Computed values

We ran r²SCAN with HSE06 band edges on Nb_In in ordered In0.125Al0.875N [Cm] (ordered alloy, chemical potentials vs. elemental references: -2.58 eV (Nb), 0 eV (In)) (remark: not checked against measurements) and found that its defect formation energy of the +2 charge state for EF at the valence band edge is -3.56 eV, its defect formation energy of the +1 charge state for EF at the valence band edge is -0.61 eV, its defect formation energy of the 0 charge state for EF at the valence band edge is 3.06 eV and its E_form (EF at midgap) is 0.97 eV.
When the etch step (*Si)2SiF2 + HF(g) + HF(g) → (*Si)SiF3 + *SiH + HF(g) (HF breaking the Si-Si back bond, with a second HF as the proton's relay; once the site has reacted with 1 HF) on Si(100)-(2×1), with one H on each dimer atom (1.18 nm² cell) is calculated with HSE06-D3(BJ)//r²SCAN+rVV10 (remark: not checked against measurements; other bonds change too), the ΔE_rxn (separated reactants → separated products) is -1.06 eV, the reaction energy before product desorption, relative to the separated reactants is -1.28 eV and the E_des of the gaseous product is 0.22 eV.
When the I3 (T2) stacking fault on (0001) in ZnS [P63mc] (repeated every 50 Å) is calculated with TASK on r²SCAN geometries (remark: not checked against measurements), the calculated bandgap narrowing is 0.018 eV, the valence band maximum relative to that of the perfect crystal is 0.000 eV and the ΔEc relative to the perfect crystal (positive = higher in energy) is -0.018 eV.
When the etch step (*Si)2(*SiH)Ge(OH) + H2O(g) → (*Si)(*SiH)Ge(OH)2 + *SiH (H2O breaking the Ge-Si back bond) on H/Si0.5Ge0.5(100)-(2×1) at a coverage of one H on each dimer atom (Ge site, starting coordination 1 O (1.81 Å) + 3 Si (2.40, 2.42, 2.46 Å), rupture of the 2.42 Å bond, lateral cell area 1.22 nm²) is calculated with RPBE//r²SCAN+rVV10 (remark: not checked against measurements; one random arrangement of the alloy), the ΔE_ads prior to reaction (< 0 when bound) is -0.01 eV and the ΔE_rxn from isolated reactants to product is 0.73 eV.
We ran rev-vdW-DF2//r²SCAN+rVV10 on the reaction O-[C4H12NSi]* + WCl5 → O-WCl4* + [C4H12NSi]Cl at a full inhibitor layer of bis(dimethylamino)dimethylsilane (bound by SiMe2(NMe2)2 + H* → SiC4H12N* + C2H7N; 1.8 per nm²) on a-Al2O3 slab with 7.2 surface OH per nm² (supercell area of 1.11 nm²) (remark: not checked against measurements; from a constrained structure, not a true saddle; one patch of a glass that a learned potential made; the slab has a lower form; the true top may be higher) and found that its apparent barrier (transition state vs. separated reactants) is -0.37 eV and its reaction barrier from the adsorbed state is 0.42 eV.
We ran rev-vdW-DF2 on a parallel bilayer of WS2 on MoS2 midway between AbA BcB and AbA CaC stacking (sites lettered from the bottom, anions in capitals, strained to a common lattice, doped by two symmetric gates, carriers at 300 K, atoms held fixed) (remark: not checked against measurements) and found that its ΔFel relative to AbA BcB stacking (ne = 3×10¹³ cm⁻²) is 15.65 meV per unit cell.
We ran PBEsol on r²SCAN geometries on an added Cu atom in a-Ge2As3Se5 (ensemble mean over amorphous models, lowest-energy site in each) (remark: not checked against measurements; a learned potential made the glass; the guest binds to a flaw of the glass in some cells; charge or spin leaves the guest in some cells; inside a band) and found that its charge-state transition level (+2/+1) referenced to the VBM is -0.33 eV.
When the reaction AlH3(N(CH3)3)* → AlH2(N(CH3)3)* + H* on Al/Sc-terminated Al3Sc(111) precovered with 6.9 Cl per nm² (1.16 nm² cell) is calculated with harmonic transition-state theory on optB88-vdW//rev-vdW-DF2 (remark: the same calculation in rev-vdW-DF2 missed its lab check on clean surfaces' barriers; an adsorbed state may be short-lived; it may split as it lands; may be too fast, as any rise to the separated fragments isn't counted), the log10 of the rate constant of the forward reaction in s⁻¹ at 200 °C is 10.2, the log10 of the rate constant of the forward reaction in s⁻¹ at 300 °C is 10.7 and the log10 of the rate constant of the forward reaction in s⁻¹ at 400 °C is 11.1.
When an O atom (bonded to 3 In at 2.08 to 2.29 Å) in amorphous In2O3 (defect-free, quenched sample 2) is calculated with r²SCAN (remark: such values missed their lab check; a learned potential made the glass; the sign means little, as η is near 1), the ¹⁷O quadrupole coupling C_Q (eQV_zz/h) is 4.46 MHz and the electric field gradient asymmetry parameter is 0.97.
When Ru substituting for Al at the Σ5 (310)[001] symmetric tilt grain boundary in CsCl-type IrAl (substituting for Al 1.3 Å from the boundary plane, one solute atom per 0.85 nm²) is calculated with r²SCAN (remark: not checked against measurements), the energy change on moving the solute from a substitutional site in bulk IrAl to the segregation site is -1.28 eV.
When an In atom (bonded to 6 O; 2.62 Å from the defect) at an O vacancy holding two H (charge +2; as one H on metal and a hydroxyl; the missing O was bonded to 2 In and 2 Ga; nearest metals Ga at 2.0 Å, In at 2.2 Å, Ga at 2.2 Å, In at 2.7 Å and Ga at 3.4 Å) in amorphous In-Ga oxide (In:Ga = 3:1) is calculated with r²SCAN (remark: not checked against measurements; a learned potential made the glass; without the cell's charged background, about 0.2 eV higher per unit of positive charge; with the core hole its sign may differ), the initial-state In 1s binding energy relative to the average for indium in the defect-free film is 0.09 eV and the initial-state In 1s core-level binding energy shift relative to the same atom in the defect-free structure is 0.38 eV.
When 6-atom Ag nanocluster on adsorbate-free beta-Mo2N(001) (most favorable stacked or standing-up configuration) is calculated with GGA-PBEsol, the shortest Ag-Ag bond length in the cluster is 2.67 Å, the d_min(N_surf) is 2.30 Å, the Σq_Bader over the cluster atoms is -0.93 e, the net spin magnetisation of the cluster by Hirshfeld partitioning is 0.0 μB and the cluster/support interaction energy with the isolated cluster kept at its adsorbed geometry (positive for attraction) is 8.74 eV.
We ran r²SCAN+rVV10 on bis(cyclopentadienyl)cobalt adsorbed on a full inhibitor layer of acetic acid (bound by AcOH → C2H3O2* + ½ H2; 6.7 per nm²) on bare copper(111) (supercell area of 1.48 nm²) and found that its closest C···H contact, C of the molecule to H of an inhibitor is 2.68 Å, its precursor Co height above the top non-hydrogen atom of the undisturbed layer is 3.6 Å and its adsorbate net charge from Bader analysis is 0.15 e.
We ran r²SCAN+rVV10 on a single Ru adatom at a B step (with a triangular microfacet), with Sb in every third site of its edge, of Ru(0001) (remark: this method missed its lab check on barriers; the adatom is metastable, as it's lower once it enters or rearranges the surface; it may sink or react before it hops; the program warned about an electronic state; functionals disagree on its spin; the slab's magnetism may be an artefact; the added element's arrangement is assumed) and found that its diffusion barrier for hops on the terrace above the step is 0.641 eV, its diffusion barrier for hopping along the lower step edge is 0.934 eV, its step-edge crossing barrier for a downward hop, referenced to the adatom at the upper edge is 0.742 eV, its Ehrlich–Schwoebel barrier for hopping (step-descent saddle energy minus terrace saddle energy) is 0.545 eV, its Eex for descent of the step (from the upper edge) is 0.568 eV and its ΔEES for the exchange mechanism, ETS(descent) − ETS(terrace) is 0.371 eV.
We ran RPBE + Boltzmann transport with electron-phonon scattering on Li3Pd [Fm-3m] (remark: the same calculation in r2SCAN missed its lab check on Hall coefficients for a constant mean free path) and found that its weak-field ordinary Hall coefficient at 295 K is 0.774 ×10⁻¹⁰ m³/C and its phonon-limited Hall mobility μH at 295 K is 7.4 cm²/Vs.
When CH3OH* → CH3O* + H* on Al/Rh-terminated RhAl(110) is calculated with harmonic transition-state theory on optB88-vdW//rev-vdW-DF2 (remark: the same calculation in rev-vdW-DF2 missed its lab check on barriers), the log10 of the rate constant of the forward reaction in s⁻¹ at 200 °C is 9.1, the log10 of the rate constant of the forward reaction in s⁻¹ at 300 °C is 9.7, the log10 of the rate constant of the forward reaction in s⁻¹ at 400 °C is 10.2, the log₁₀(k_−1/s⁻¹), reverse step, per site with θ = 1 for each reacting adsorbate, T = 300 °C is 3.2 and the log10 of the probability of reaction per surface impingement from the gas at 300 °C is -0.4.
When the reaction Cu(Cp)* + H* → Cu* + CpH* on Al-terminated θ-CuAl2(001) is calculated with r²SCAN+rVV10//rev-vdW-DF2 (remark: this method puts whole depositions too far uphill; the surface itself rearranges), the reaction energy with each species adsorbed separately is -0.49 eV.
We ran ωB97M-V/SMD//B3LYP-D4 on the sixth intermediate in the aqueous oxidation of the Ge-Ge bond of GeF3-GeH3 (a cluster model of germanium) by HO2⁻ (3 further explicit waters, etchant at 1 mol/L, multistep oxidation; at this point: with the bond broken and nothing in its place) and found that its intrinsic atomic orbital (IAO) charge on the Ge center is 0.99 e and its IAO charge on the leaving Ge is 0.82 e.
We ran r²SCAN ΔSCF on P_Si in beta-Si3N4 [P63/m] (charge +1, atom: Si with 4 N at 1.72 to 1.79 Å, 2.9 Å from the defect) (remark: such values missed their lab check; the frozen core may make Si's shifts 10 to 20% too large) and found that its change in silicon 2p binding energy from its perfect-crystal value is 0.71 eV, its Si 2p initial-state CLS vs. defect-free bulk is 0.72 eV and its screening contribution to the Si 2p binding-energy shift with respect to the pristine crystal is -0.01 eV.
We ran HSE06 on r²SCAN geometries on Al_i diffusion in TiTaN2 [I41/amd] (atomically ordered alloy) (remark: not checked against measurements; a hybrid on so coarse a k-mesh is unreliable in a metal) and found that its activation energy for migration in the [100] direction is 0.82 eV.
When an amorphous Al2O3 layer between Ru(0001) electrodes (IF2) is calculated with HSE (remark: one small model of the interface; run without spin; this method failed its lab check on electron barriers), the hole barrier height from the Fermi level to the oxide VBM is 3.43 eV.
When the reaction AlCpCl2* → AlCl2* + (Cp)* on Al/Ni-terminated NiAl(110) is calculated with harmonic transition-state theory on r²SCAN+rVV10//rev-vdW-DF2 (remark: the same calculation in rev-vdW-DF2 missed its lab check on barriers), the log10 of the rate constant of the forward reaction in s⁻¹ at 200 °C is 12.2, the log10 of the rate constant of the forward reaction in s⁻¹ at 300 °C is 12.1, the log10 of the rate constant of the forward reaction in s⁻¹ at 400 °C is 12.0, the log₁₀(k_−1/s⁻¹), reverse step, per site with θ = 1 for each reacting adsorbate, T = 300 °C is 10.1 and the log10 of the probability of reaction per surface impingement from the gas at 300 °C is 0.0.
When wz-GaN with a cation-site Y concentration of 41.7% (relaxed lattice parameters and positions (zero stress), one Ga28Y20N48 SQS, no configurational averaging) is calculated with r²SCAN (remark: the same calculation in r2SCAN+rVV10 missed its lab check), the optical dielectric constant normal to the c-axis is 6.09 and the high-frequency relative permittivity ε∞ along c is 6.10.
When the gas-phase dissociation GaCl3(SMe2)⁺ (in loosely held pieces) → GaCl3 + Me2S⁺ is calculated with ωB97M-V//ωB97X-D3(BJ) (remark: not checked against measurements), the dissociation energy at 0 K is 0.39 eV.
When CaNiGa2 [Cmcm] (lattice constants a < c < b) is calculated with r²SCAN, the lattice parameter along the a axis is 4.009 Å, the length of lattice vector b is 10.398 Å and the unit-cell edge length c is 6.896 Å. Measurements on it find a = 4.058, b = 10.364, c = 6.959 Å (293 K, Guinier X-ray powder diffraction, on the paper's own axes).
We ran r²SCAN+rVV10 on Cl adsorbed on clean RuAl(110), coverage 8.0 nm⁻² (cell area 1.00 nm²) (remark: from a provisional projection; r2SCAN+rVV10's magnetism here may be an artefact) and found that its avg. ICOHP (Al–Ru back bonds, intact), before modification, surface Al binding 1 added Cl is -1.89 eV and its ICOHP_avg,after of retained Al–Ru back bonds for surface Al coordinated by 1 added Cl is -1.79 eV.
When potassium interstitial in amorphous SiBCN with 8% hydrogen (Fermi level at the middle of the band gap) is calculated with r²SCAN (remark: not checked against measurements; the glass is a bond-switching model; the guest binds to a flaw of the glass in some cells), the thermodynamically stable charge state is 1 e.
When the gas-phase oxidative addition Ru(CH3)Cp(CO) + HCl → RuH(CH3)CpCl(CO) is calculated with r²SCAN-D4//ωB97X-D3(BJ) (remark: the same calculation in ωB97M-V missed its lab check on transition metals' reaction enthalpies; a species has a lower, rearranged form), the ΔrH(298 K) is -111.5 kJ mol⁻¹.
We ran r²SCAN+rVV10 on Ir2 adsorbed on single-layer 1T-HfS2 (energetically lowest form found, including reactive binding to the surface) (remark: this method missed its lab check; it reacts with the surface, and a lower structure may well be missing) and found that its energy gain per atom on clustering of isolated adatoms (positive if clustering is favorable) is 1.14 eV, its energy per atom relative to the bulk metal is 1.57 eV and its energy released per atom on forming the adsorbed cluster from free gas-phase atoms (positive if exothermic) is 6.01 eV.
When the isolated neutral Ni–Rb diatomic system (lowest electronic state found, unrestricted calculation) is calculated with scalar-relativistic Hartree-Fock (remark: unlike r2SCAN's), the difference between the numbers of majority- and minority-spin electrons at 0.25 Å is 3 and the difference between the numbers of majority- and minority-spin electrons at 2.4 Å is 3.
We ran rev-vdW-DF2 on the reaction MoOCl3* → MoCl3* + O* on Si-terminated Mo3Si(110) (remark: this method puts whole depositions too far uphill) and found that its reaction energy with each species adsorbed separately is -0.13 eV.
We ran r²SCAN on r²SCAN+rVV10 geometries on a free-standing (101) film of 5 cation layers cut from tetragonal (P42/nmc) ZrO2 (indexed on a 3.6 × 3.6 × 5.2 Å cell, with 4 × (O replaced by 2 F) on each face per 45 Å² cell) (remark: not checked against measurements; it may have no barrier to the lower form; only metastable) and found that its surface energy (mean of both faces, relative to the crystal and free HF and H2O at 0 K) is -1.1 J/m², its E_rel w.r.t. bulk monoclinic P21/c, HF(g) and H2O(g) at 0 K is -226.5 meV per cation, its reaction energy relative to the bare film per O replaced by 2 F, consuming HF and releasing H2O (negative if favorable) is -1.645 eV and its vacuum-level difference ΔE_vac between the two sides (absolute value) is 0.00 eV.